cubic germanium(II) telluride (Fm-3m)
functional: PBE
V/N: 27.2 A^3/atom
lab value: volume 26.81 Å³/atom (diffraction)

wurtzite gallium(III) antimonide (P6₃mc), at p = 2 GPa
functional: LAK
V/N: 29.6 A^3/atom

TaCuAl₁₀ intermetallic (R-3)
functional: PET-OMat-S (machine-learned potential)
V/N: 16.1 A^3/atom

Ni₂Ir₂GeSi₃ (Pm)
functional: PET-OMat-S (machine-learned potential)
V/N: 13.9 A^3/atom